{"formula": "orthorhombic GeS", "sg": "Pnma", "case": "sheet, 1 layer", "xc": "LDA", "remark": "doubtful: it relaxed to a cell whose proportions differ from the given one's by over 8%", "E_vac − E_CBM [eV]": 3.46, "expt.": "GeS (Pnma): electron affinity = 4.11 eV (photoemission ionisation energy minus band gap)"}
{"formula": "HfZrTi4N6", "sg": "C2/m, no. 12", "case": "(100) surface, 13.8 Å film", "xc": "r2SCAN", "DOS near EF (about ±0.2 eV) [states/eV per atom]": 0.365}
{"formula": "A15 Nb3Al", "case": "Ge dopant on an Al site, 1 in 8", "xc": "PBEsol", "DOS near EF (about ±0.4 eV) [states/eV per atom]": 1.233}
{"formula": "TaSe2", "sg": "P6_3/mmc, no. 194", "case": "2D slab, 3 layers", "xc": "PBE+D3(BJ)", "workfunction [eV]": 5.41, "expt.": "TaSe2 (P63/mmc): work function = 5.5 eV (film, 4 layers, in-situ ultraviolet photoemission)"}
{"formula": "Al2PAs", "sg": "R3m", "case": "(11-20) surface, 5.9 Å film", "xc": "r2SCAN", "remark": "doubtful: it includes the strain energy of another functional's geometry", "surface energy γ [J m⁻²]": 1.00}
{"formula": "SnGeSi", "sg": "P3m1", "case": "neutral Sn vacancy (next to 4 Ge), 24-atom cell", "xc": "PBEsol", "DOS near EF (about ±0.4 eV) [states/eV per atom]": 0.333}
{"formula": "thortveitite (Sc2Si2O7)", "sg": "C2/m, no. 12", "case": "(110) surface, 15.2 Å film", "xc": "PBEsol0", "calculated band-gap energy [eV]": 6.87}
{"formula": "FeB-type YPt", "case": "(010) surface, 6.7 Å film", "xc": "r²SCAN+rVV10", "DOS near EF (about ±0.2 eV) [states/eV per atom]": 0.528}
{"formula": "SnGeO4", "sg": "P2_1/c, no. 14", "case": "(001) surface, 9.9 Å film", "xc": "HSE06@PBE", "ionization potential [eV]": 8.86}
{"formula": "PdNiSi2", "sg": "Pmn21", "case": "(100) surface, 10.2 Å film", "xc": "PBE", "workfunction [eV]": 4.53}
{"formula": "Al2GaP2As", "sg": "P3m1", "case": "neutral Ga vacancy, 24-atom cell, from the pure elements", "xc": "PBE", "remark": "doubtful", "formation energy E_f [eV]": 3.31}
{"formula": "AlInGa4P4As2", "sg": "Cm, no. 8", "case": "(010) surface, 17.8 Å film", "xc": "r2SCAN", "remark": "doubtful: it includes the strain energy of another functional's geometry", "surface energy γ [J m⁻²]": 0.86}
{"formula": "CsRbPdCl6", "sg": "F-43m, no. 216", "xc": "PBEsol+SOC", "remark": "doubtful", "mh* (harmonic average over directions) [m_e]": 1.738}
{"formula": "defect chalcopyrite ZnGa2Te4", "xc": "PBE0@PBE", "calculated largest spacing between adjacent energy levels near the Fermi level [eV]": 2.482, "calculated energy separation between the highest filled and lowest empty states [eV]": 2.482, "expt.": "band gap = 1.35 eV (defect chalcopyrite, 298 K, structure assignment uncertain)"}
{"formula": "KIF4", "sg": "Fmmm, no. 69", "xc": "AM05", "calculated largest spacing between adjacent energy levels near the Fermi level [eV]": 2.984, "calculated energy separation between the highest filled and lowest empty states [eV]": 2.984}
{"formula": "CoCu", "sg": "P-6m2", "case": "(11-20) surface, 7.5 Å film", "xc": "optB86b-vdW", "remark": "doubtful: it includes the strain energy of another functional's geometry", "surface energy γ [J m⁻²]": 2.28}